{"formula": "Li2VSiO5", "sg": "P4/nmm", "xc": "HSE06", "volume [Å^3/atom]": 9.9, "observed": "volume = 9.98 Å³/atom (293 K, diffraction)"}
{"formula": "BaPd5Si2", "sg": "Immm", "xc": "r2SCAN", "volume [Å^3/atom]": 18.1}
{"formula": "palladium monotelluride", "sg": "P42/m", "xc": "r2SCAN+rVV10", "volume [Å^3/atom]": 24.1, "observed": "PdTe (P63/mmc): volume = 21.17 Å³/atom (diffraction)"}
{"formula": "Bi4MgTe7 (bismuth magnesium telluride)", "sg": "P-3m1", "xc": "HSE06+D3", "volume [Å^3/atom]": 31.1}
{"formula": "BiTeS", "sg": "C2/m", "xc": "r2SCAN+rVV10", "volume [Å^3/atom]": 30.4}
{"formula": "Mg2FeIr5B2 (magnesium iron iridium boride)", "sg": "P4/mbm", "xc": "r2SCAN+rVV10", "volume [Å^3/atom]": 12.7}
{"formula": "calcium metatantalate", "sg": "P-31m", "xc": "r2SCAN+rVV10", "volume [Å^3/atom]": 13.1, "observed": "CaTa2O6 (Pnma): volume = 12.41 Å³/atom (diffraction)"}
{"formula": "Zr-Sn compound ZrSn2", "sg": "P6222", "xc": "r2SCAN", "volume [Å^3/atom]": 22.8}